First-principles data

* cubic FeCo (Fd$\bar{3}$m): r2SCAN meta-GGA B$_0$ 199 GPa [lab value: FeCo (Pm-3m): bulk modulus = 188 GPa (300 K)]
* tetragonal Ga$_2$SbS$_4$ (P4/nnc): r2SCAN+rVV10 κ$_{lat}$ along the a axis at 300 K from the phonon Boltzmann equation in r2SCAN 2.76 W/(m K), lattice contribution to the thermal conductivity along b at 300 K (Boltzmann transport, r2SCAN meta-GGA) 2.76 W/(m K), κ$_{ph}$ ∥ c (300 K, BTE, r2SCAN) 4.88 W/(m K), phonon mean-free-path at a normalised accumulated thermal conductivity of 0.5 at 300 K (Peierls–Boltzmann equation, r²SCAN) 59.2 nm, isotope-pure κ$_{ph}$ at T = 300 K, averaged over directions (BTE, r2SCAN) 3.51 W/(m K), four-phonon contribution to the total scattering rate of heat-carrying phonons at 300 K (BTE, r2SCAN) 6.0 %
* LaZnSn (P63/mmc): r2SCAN, with independent particles Im(ñ) of the film at 365 nm 2.64, film refractive index at 365 nm 2.35
* monoclinic BaRhSn (100) (P2$_1$/c): r2SCAN meta-GGA WF 2.55 eV
* monoclinic Mg$_2$Ge$_2$As$_3$P (C2), temperature: 600, bands: hse06, doping: 19: Boltzmann transport at a constant relaxation time (r2SCAN's bands fitted to HSE06's, with spin-orbit coupling) S (p = 10¹⁹ cm⁻³, T = 600 K, constant τ) 359 uV/K, hole conductivity effective mass at 600 K and a carrier concentration of 10¹⁹ cm⁻³ 0.54 m_e, N$_v$*K* for 10¹⁹ holes/cm³ at T = 600 K 1.8, p-type power factor maximised over carrier concentration at 600 K for a 10 fs scattering time 29.1 μW/(cm K²), doping-optimized p-type power factor along the most favorable axis at 600 K for a 10 fs scattering time 35.3 μW/(cm K²), p-type power factor anisotropy at 600 K (best-axis peak over worst-axis value at the same doping) 1.4
* trigonal Cd$_2$MnTe$_3$ (P3m1): r2SCAN+rVV10, with PBEsol+U's ε∞ largest squared coupling factor of the longitudinal thickness mode 0.2 %, largest g$_{33}$ over all crystal orientations 33.0 mV m/N, maximum piezoelectric energy-harvesting FOM (e$_{31}$,f)²/(ε_0ε_r) 0.1 GPa, max. thickness-shear k² 0.5 %
* SrY2F8 (C2/m): r2SCAN meta-GGA enthalpy of formation -4.42 eV/atom
* hexagonal ScGaO$_3$ (P6$_3$cm): Boltzmann equation in the hybrid HSE06 wave-like tunneling fraction of κ$_L$ at 300 K from the Boltzmann transport equation with HSE06 7.15 %, κ$_L$ anisotropy (max/min) at 300 K from the HSE06 phonon BTE 1.03, lattice thermal conductivity along the least conductive direction at 300 K (BTE, HSE06) 11.75 W/(m K), HSE06-BTE average phonon linewidth normalized by frequency at 300 K 1.91 %, orientation-averaged phonon thermal conductivity at 300 K calculated with the HSE06 hybrid functional 11.86 W/(m K)
* tetragonal Ca$_3$Zr$_2$O$_7$ (I4/mmm): r2SCAN meta-GGA magnetic moment per atom 0.00 μB/atom
* calcite-type manganese(II) carbonate, temperature: 300: Boltzmann equation in the hybrid HSE06 (remark: without scattering by spins) average lattice thermal conductivity at 300 K from the Boltzmann transport equation (HSE06) 5.63 W/(m K), lattice thermal conductivity along the least conductive direction at 300 K (BTE, HSE06) 5.51 W/(m K), κ$_L$ anisotropy (max/min) at 300 K from the HSE06 phonon BTE 1.03 [lab value: thermal conductivity = 3.85 W/(m K) (polycrystal, 97% dense, 304 K, measured on a machined disk)]
* Mg3In2Se6 (R3): phonons at Γ and the response to a field (r2SCAN+rVV10) AMSET input static dielectric constant ε$_0$ 8.5, polar phonon effective energy ħω_eff 27 meV
* trigonal TlMo$_6$O$_{17}$ (0001) (P$\bar{3}$m1): r2SCAN meta-GGA WF 4.72 eV
* rhombohedral Bi$_3$AsTe$_6$ (R3m): HSE06 hybrid DFT volume per atom 34.3 Å3/atom
* LaAlGe (I41md), (110) surface: r2SCAN meta-GGA E$_{surf}$ 1.01 J m⁻²
* orthorhombic dimagnesium silicate (Mg$_2$SiO$_4$) (Cmc2$_1$): r2SCAN0 computed smallest valence-to-conduction band separation at the same k-point 8.35 eV, ρ$_{calc}$ 3.93 g/cm^3, formation energy with respect to competing phases 205 meV per atom [lab value: Mg2SiO4 (Pnma): optical gap = 8.4 eV (optical absorption and reflectivity); Mg2SiO4 (olivine, Pnma): density = 3.22 g/cm³]
* tetragonal Ra$_3$GaSbO$_7$ (I4mm): r2SCAN meta-GGA ρ$_{calc}$ 8.50 g/cm^3, formation energy with respect to competing phases 56 meV per atom, energy of cohesion 4.84 eV/atom